First-principles data

compound & space group & system & method & computed bandgap [eV] & measured \\
\hline
BaCaAuP & No. 216 & - & HSE12s & 0.82 & - \\
Si₆MoWCo₄ & No. 139 & - & LDA & 0.00 & - \\
SrAl2S4 & I422 & - & GW (G0W0 from HSE06) & 5.69 & - \\
Pb₃Sc₄O₉ & No. 148 & same cell size and shape as Ba₃Sc₄O₉ & evGW@r2SCAN & 3.15 & - \\
LuCoIrGe₂ & No. 119 & +1.5% biaxial (001) strain at constant perpendicular cell length & r²SCAN & 0.00 & - \\
IrPt₂ & No. 12 & - & HISS & 0.00 & - \\
lutetium scandate & No. 11 & - & RS-DDH & 6.28 & - \\
lanthanum arsenate & No. 141 & - & HISS & 7.35 & - \\
β-cristobalite silica & No. 122 & - & SCAN+rVV10 & 6.47 & SiO2 (phase not stated): band gap = 9.0 eV (300 K) \\
Lu₂RuAgC & No. 123 & - & HISS & 0.00 & - \\
Hf₄AuZnN₂ & No. 187 & - & MS-PBEl & 0.00 & - \\
Zr2TiAu & P4/mmm & on the lattice of Zr2TiCu & HSE06 & 0.00 & - \\
ordered Ta₁.₅Nb₀.₅Mo & No. 123 & - & HSE12s & 0.00 & - \\
In₂Al₂N₃Sb & No. 6 & - & HSE06 & 0.00 & - \\
RbBiS₂ & No. 160 & - & GW (G0W0 from HSE06) & 2.34 & RbBiS2 (R-3m): band gap = 1.36 eV (300 K, thermal gap) \\
BAl₃N₃P & No. 38 & - & HISS & 2.20 & - \\
herzenbergite (tin monosulfide) & - & under 2 GPa pressure & HSE06 & 1.05 & SnS (orthorhombic, Pnma) at ambient pressure: band gap = 1.09 eV (300 K, direct) \\
Mg₃Zn₃Se₄Te₂ & No. 156 & - & AM05 & 1.01 & - \\
chalcopyrite cadmium germanium arsenide & - & - & HSE06 & 0.45 & band gap = 0.53 eV \\
AlB₂N₃ & No. 36 & - & GW (G0W0 from r2SCAN) & 6.16 & - \\
FrAuS & Cmcm & - & PBEsol & 1.25 & - \\
InAlN2 & P3m1 & -1% biaxial strain in the (11-20) plane & evGW0@r2SCAN & 2.23 & Al0.5In0.5N (alloy, wurtzite, P63mc): optical gap = 2.56 eV (film, sputtered on sapphire, degenerate n-type 10^20-10^21 cm-3, Burstein-Moss shifted) \\
MgCdSi₂As₄ & No. 82 & +2.4% strain applied along the [110] axis & PBEsol & 0.97 & - \\
WNbMoAl & No. 99 & - & HSE06 & 0.00 & - \\